DFT results

Calculations on BaTaPO2 (P4/mmm) with PBEsol yield an energy of formation of -2.02 eV/atom.
Calculations on a freestanding sheet of WMoS2Se2 (+2.25% in-plane biaxial strain) with Stillinger-Weber (force field) yield an energy relative to the unstrained cell of 12.86 meV/atom and a mean in-plane stress, positive in tension of 2.917 N/m.
Calculations on RbAu (Pm-3m) with PBE yield a lattice constant a of 4.194 Å, a density of 6.358 g/cm³ and a mean distance to the nearest neighbour of 3.632 Å. As measured, it has a = 4.107 Å (diffraction) and a density of 6.78 g/cm³ (CsCl type).
With rev-vdW-DF2, we obtain for ZnO (P4/mmm) (-3% biaxial strain in the (001) plane) (remark: doubtful) a lattice constant c of 3.549 Å and a strain normal to the (001) plane of -0.589 %.
Calculations on GaAlAsSb (Pmm2) (constrained to the GaAlPSb lattice) with SevenNet-0 (machine-learned potential) yield a lowest optical phonon at the zone centre (negative if imaginary) of 72.43 cm⁻¹.
Calculations on K2NiF4-type Ca2SiO4 (I4/mmm) with GW (G0W0@PBE) yield a calculated band gap of 6.79 eV.
With PET-OMAD-S (machine-learned potential), we obtain for AgCuGa (R3m) a bulk modulus of 109 GPa.
Calculations on Ga4PSb3 (Pmm2) with PBE0 yield a calculated band gap of 1.50 eV.
With r²SCAN, we obtain for Al2AsSb (P3m1) ((0001) in-plane biaxial strain of -1%) a volume of 25.7 Å³/atom.
Calculations on Sr2ZrTiO6 (Amm2) (initial space group Amm2) with MACE-MPA-0 (machine-learned potential) (remark: without LO-TO splitting) yield a top optical phonon of 770 cm-1.
With r²SCAN+D3(BJ), we obtain for InGa2Al3As6 (P31m) a volume of 23.3 Å³/atom.
Calculations on PbSe (Fm-3m) (constrained to the SnSe lattice) with CHGNet 0.3.0 (machine-learned potential) yield a bulk modulus of 60 GPa. When unstrained PbSe (cubic, Fm-3m) is measured, the bulk modulus is 54 GPa (from single-crystal elastic constants).